Computed values

| crystal | symmetry | case | theory | remark | result | experiment |
|---|---|---|---|---|---|---|
| KCuH2O2 | C2 | at 10 GPa | PBEsol | doubtful | hole eff. mass (directional harmonic avg.) 2.570 m_e | - |
| NiAs-type titanium monoarsenide | - | +1.6% isotropic strain within the (0001) plane | PET-MAD-S 1.6 (machine-learned potential) | without LO-TO splitting | ω_max(Γ) 254 cm-1 | - |
| vacancy-ordered double perovskite rubidium hexachlorotellurate(IV) | - | -1.2% isotropic strain within the (001) plane | AM05 | - | calculated minimum vertical band gap 2.666 eV | - |
| ordered Ta0.5Nb0.5As0.5P0.5 | Cm | -1.5% axial strain in the [010] direction | PBEsol | - | maximum distance from Ta to its first-shell neighbors 2.614 Å; average lateral strain 0.492 % | - |
| Ti2GaAl | Pmmm | -1% biaxial strain in the (001) plane | LDA | - | D(E) averaged from about 0.2 eV below to about 0.2 eV above E_F 0.843 states/eV per atom | - |
| dirubidium telluride | P63/mmc | - | r2SCAN+rVV10 | - | V/N 41.5 Å^3/atom | - |
| Mo2CoS4 | C2/m | - | PET-OMat-S (machine-learned potential) | - | V/N 15.3 Å^3/atom | volume 15.82 Å³/atom (diffraction) |
| ScSbSeTe2 | - | sheet | PBEsol | doubtful | E_vac − E_VBM 5.82 eV | - |
| LiCuPbN2 | P-4m2 | - | PBE | doubtful | D(E) averaged from about 0.2 eV below to about 0.2 eV above E_F 0.165 states/eV per atom | - |
| 6R-calcium digermanide | - | - | PET-OMat-S (machine-learned potential) | - | bulk elastic modulus 49 GPa | - |
| CSi3 | P3m1 | -2.4% axial strain in the [0001] direction | PET-OMAD-S (machine-learned potential) | - | V/N 14.4 Å^3/atom | - |
| lithium silver chloride (LiAgCl2) | P4/mmm | - | PET-OMat-S (machine-learned potential) | without LO-TO splitting | ω_max(Γ) 215 cm-1 | - |
| CdMnAsCl | P-6m2 | - | PBE+D3(BJ) | - | net magnetization 1.25 Bohr magnetons per atom | - |
| titanium niobium silicide (TiNbSi4) | F222 | +1.6% axial strain in the [100] direction | PBEsol | - | maximum distance from Si to its first-shell neighbors 3.237 Å; average lateral strain -0.224 % | - |
| ordered W0.375Mo0.625N | Cm | +3% isotropic strain within the (001) plane | PET-OMat-S (machine-learned potential) | - | V/N 10.6 Å^3/atom | - |
| Co2Tc2O7 | I41/amd | - | PBE+U | - | a 7.046 Å; c lattice constant 10.02 Å | - |